Q: What does HSE06 give for CaPbTi2O6 (space group Amm2)?
A: The calculated min. direct gap is 3.71 eV.

Task: estimate the r2SCAN result for ilmenite CdO3Sn (space group R-3, no. 148).
Answer: atomic volume 13.0 Å³/atom

Task: estimate the r²SCAN+DMFT at 600 K, paramagnetic result for ScTi2N3 (space group P-3m1) (double counting: following, bands: r2scan, kelvin: 600).
Answer: paramagnetic DMFT band gap 0.0 eV, ratio of the DMFT effective mass to the band mass 1.16, Sommerfeld parameter γ per f.u. in dynamical mean-field theory (DMFT) 5.7 mJ/(mol K²), long-time μ_loc (DMFT) 0.09 Bohr magnetons and DMFT instantaneous local magnetic moment 1.394 Bohr magnetons

Task: estimate the r2SCAN result for full-Heusler Fe2SiV.
Answer: net spin moment 0.00 μ_B/atom

Q: What does r2SCAN give for the (20-21) surface of Sc3RhAl3Si2 (space group P-62m)?
A: The specific surface energy is 1.68 J m⁻².

Q: What does r2SCAN give for the (10-11) face of N2ScTa (space group P6_3/mmc, no. 194)?
A: The work function is 3.45 eV.

Experimentally, FeHoO3 (Pnma) has a density of 7.956 g/cm³ (single crystal, X-ray density, X-ray diffraction).
Task: estimate the r2SCAN result for FeHoO3 (space group Pnma, no. 62).
Answer: crystallographic density Dx 8.06 g/cm^3 and energy above the convex hull of competing phases -4 meV per atom

In the lab, AlTi (P4/mmm) shows a band gap of 0 eV (metallic, no gap).
Task: estimate the r2SCAN result for B2 AlTi.
Answer: calculated electronic band gap 0.00 eV

Q: What does G₀W₀@r²SCAN give for YAG (Y3Al5O12) (space group Ia-3d)?
A: The offset of the lowest direct bandgap above the fundamental bandgap in one-shot GW before excitonic corrections is 0.00 eV.

Q: What does r2SCAN give for Al2C2Th3 (space group I4/mmm, no. 139)?
A: The formation enthalpy is -0.45 eV atom⁻¹.

Experimentally, BaO (Fm-3m) has a shear modulus of 36.7 GPa (rock salt, 280 K, adiabatic, Hill average of single-crystal constants, ultrasonic pulse).
Task: estimate the r²SCAN+rVV10 result for rock-salt BaO (space group Fm-3m, no. 225).
Answer: modulus of rigidity (G) 38 GPa and Young's modulus 99 GPa

Task: estimate the r2SCAN result for the (10-10) face of hexagonal Mg2Ni (space group P6_222, no. 180) (without spin polarization).
Answer: specific surface energy 1.26 J m⁻²

Task: estimate the r2SCAN result for LiN3V2 (space group P6_3/mcm, no. 193).
Answer: K0 247 GPa

Task: estimate the r2SCAN result for Cu3PO4 (space group P-3m1).
Answer: formation enthalpy -1.26 eV atom⁻¹

Task: estimate the G₀W₀@r²SCAN result for Rb2Sb2Te5 (space group P-1, no. 2).
Answer: offset of the lowest direct bandgap above the fundamental bandgap in one-shot GW before excitonic corrections 0.26 eV

Q: What does r2SCAN give for B20 CoSi (space group P2_13, no. 198)?
A: The atomic volume is 10.5 Å³/atom.

Q: What does r2SCAN give for the (001) face of stannite CuInSe4Zn2?
A: The specific surface energy is 0.55 J m⁻².

Task: estimate the r2SCAN result for Fe15Pd (space group Pm-3m, no. 221).
Answer: net spin moment 2.54 μ_B/atom

Q: What does r2SCAN give for Cd2Se3Zn (space group Cmc2_1, no. 36)?
A: The atomic volume is 26.6 Å³/atom.

Q: What does r2SCAN give for YUS2 (space group R-3m)?
A: The crystallographic density Dx is 7.54 g/cm^3, the energy above the convex hull of competing phases is 3 meV per atom, the cohesion energy is 5.88 eV atom⁻¹ and the DOS at the Fermi level is 0.61 per eV per atom.

As measured, YRh5 (P6/mmm) has a volume of 16.38 Å³/atom (diffraction).
Q: What does LDA give for YRh5 (space group P6/mmm) (compare: mixture)?
A: The LDA equilibrium volume is 15.97 Å³/atom and the E_f (LDA) is -0.263 eV atom⁻¹.

Q: What does HSE06 give for NaIrF5 (space group C2/c)?
A: The calculated electronic band gap is 2.36 eV.

Q: What does r2SCAN give for C2HfTi3 (space group P-3m1, no. 164)?
A: The atomic volume is 14.1 Å³/atom.

Task: estimate the r²SCAN+rVV10 result for Ba2Se3Zn (space group Pnma, no. 62).
Answer: formation enthalpy -1.89 eV atom⁻¹

Task: estimate the r²SCAN+rVV10 result for AgSn3Te4 (space group P2/c).
Answer: calculated electronic band gap 0.00 eV

Q: What does r²SCAN+rVV10 give for AsBa4BiO (space group I4mm, no. 107)?
A: The crystallographic density Dx is 5.74 g/cm^3, the energy above the convex hull of competing phases is -5 meV per atom and the cohesion energy is 4.25 eV atom⁻¹.

Q: What does the RPA on the spins' coupling (on r²SCAN+U's orbitals) give for Fe(C4H8O2)Cl2·2H2O (space group P2_1/c, no. 14) (remark: too small to rank the orders)?
A: The RPA ferromagnetic stabilization energy is 0.0 meV per magnetic atom.

Measurements on FeO (Fm-3m) find a bulk modulus of 154 GPa (298 K, isothermal).
Q: What does r²SCAN+U give for FeO (space group C2/c)?
A: The K0 is 162 GPa.

Q: What does r²SCAN+rVV10 give for half-Heusler BiNiY?
A: The net spin moment is 0.00 μ_B/atom.

Task: estimate the r2SCAN result for BaMg5Hg2 (space group Immm).
Answer: crystallographic density Dx 5.22 g/cm^3, energy above the convex hull of competing phases -1 meV per atom, cohesion energy 1.72 eV atom⁻¹ and DOS at the Fermi level 0.48 per eV per atom

Task: estimate the r2SCAN result for Al4FeTb (space group Pmma, no. 51) (remark: 4f moments left out).
Answer: net spin moment 0.00 μ_B/atom

Q: What does r2SCAN give for CsBaPO4 (space group P21/m)?
A: The net spin moment is 0.00 μ_B/atom.